First-principles data

According to hybrid DFT (HSE06), the lanthanum bismuth oxide La₃BiO₆ in P2₁/m, #11 has a calculated bandgap energy of 3.83 eV.
According to hybrid DFT (HSE06), the lithium magnesium silicide Li₂Mg₃Si₂ in R3m, #160 has a calculated bandgap energy of 0.38 eV.
According to DFT (r2SCAN), Ni3Ti-type HfPt₃ has a V/N of 16.1 Å3/atom. As measured, it has a volume of 15.83 Å³/atom (diffraction).
According to DFT (r2SCAN), a (310)-oriented surface of Fe-Ga compound Fe₇Ga₃ in C2/m, #12 has a specific surface energy of 1.92 J/m2.
According to DFT (r2SCAN), the hafnium gallium carbide Hf₃GaC in Pm3̄m, #221 has a bulk modulus B0 of 156 GPa.
At the r2SCAN+rVV10 level, the calcium hafnium oxide Ca₂HfO₄ in Pbam, #55 shows an elongation ratio of the Wulff shape of 1.23, an equilibrium crystal shape (ECS) flatness of 1.01, an area fraction of the dominant facet family in the Wulff shape of 30 %, a ⟨γ⟩_Wulff of 1.413 J/m2, a formation energy ΔEf for a 5 nm crystallite of -3.435 eV per atom and a Wulff crystal sphericity of 0.92.
According to DFT (r2SCAN), a (110)-oriented surface of Rb-Au compound Rb₃Au₇ in Cmmm, #65 has a r2SCAN-calculated hydrogen adsorption energy ΔE_H of -0.56 eV, an OOH adsorption energy (r2SCAN) of 2.94 eV and a difference in adsorption energy (H minus OOH) at the r2SCAN level of -3.50 eV.
According to r2SCAN+rVV10, the hafnium tungsten oxide HfWO₄ in Cmmm, #65 has a mass density of 9.86 g/cm^3, a formation energy with respect to competing phases of 205 meV atom⁻¹, an E_coh of 7.21 eV per atom and a density of states at the Fermi energy of 0.10 per eV per atom.
At the r2SCAN+rVV10 level, the Mg-Ag-Cd compound Mg₂Ag₅Cd in C2/m, #12 shows a modulus of rigidity (G) of 29 GPa and an E of 79 GPa.
According to r2SCAN0, Ba₁₆PO₁₅ in Im3̄m, #229 has a maximum local magnetic moment of 0.58 μB and a saturation magnetization of 0.00 T.
According to DFT (r2SCAN), the iron aluminum silicide Fe₂Al₃Si in Fd3̄m, #227 has a modulus of rigidity (G) of 94 GPa and an E of 229 GPa.
At the r2SCAN+rVV10, against HSE06's band edges level, the cobalt interstitial in AgCuInGaTe₄ in I4̄, #82 shows a donor energy level below the bottom of the conduction band of 0.36 eV and an ionisation energy of the defect's deepest level with respect to the closer band edge of 0.36 eV.
At the a hydrogen-like model (on r2SCAN's band mass) level, molybdenum substituting for copper in Cu₂HgGeTeS₃ in Cm, #8 (remark: a hydrogen-like estimate) shows a donor energy level below the bottom of the conduction band of 0.01 eV.
According to r2SCAN+U, Li₆Ni₉(PO₄)₈ in P1̄, #2 (remark: the magnetic order is undecided) has a net spin moment of 0.04 Bohr magnetons per atom.
According to r2SCAN+D4, a (051)-oriented surface of Ag-Bi compound AgBi₃ in Imm2, #44 has a specific surface energy of 0.43 J/m2.
According to DFT (r2SCAN), the oxygen interstitial in palladium silver telluride Pd₆Ag₃Te in P2₁/m, #11 has an Eb of one added O atom of -0.47 eV, a V(host + one O atom) − V(host) of 10.9 Å3 and a change in the cell's net magnetic moment due to a single oxygen interstitial of 0.00 μB.
According to DFT (r2SCAN), a (101̄)-oriented surface of tantalum nickel silicide Ta₂NiSi₂ in C2/m, #12 (non-spin-polarized) has a specific surface energy of 2.65 J/m2.
According to r2SCAN+rVV10, the mercury bismuth arsenide HgBiAs in Pmn2₁, #31 has a V/N of 27.0 Å3/atom.
According to DFT-PBEsol, Zr₆C₃O₂ in C2/m, #12 has a modulus of rigidity (G) of 119 GPa and an E of 297 GPa.
According to DFT (r2SCAN), a neutral vacant oxygen site in tantalum niobium oxide Ta₂Nb₃O₁₂ in Pbcn, #60 (at the O-rich extreme) has a defect formation enthalpy ΔHf of 6.03 eV.
According to DFT (r2SCAN), AgSn2P in R-3m has a heat of formation of 0.09 eV per atom.
At the r2SCAN+rVV10 level, ordered Hg₀.₂Zn₀.₈Se in R3m, #160 shows a V/N of 23.6 Å3/atom.
At the DFT (r2SCAN) level, the strontium tungsten nitride Sr₂W₂N₅ in C2/m, #12 shows a net spin moment of 0.00 Bohr magnetons per atom.
According to r2SCAN with the RPA's correction, a neutral vacant platinum site in Ca-Pt-Al compound CaPt₃Al₂ in P6/mmm, #191 has a RPA-corrected platinum vacancy formation energy of 2.47 eV.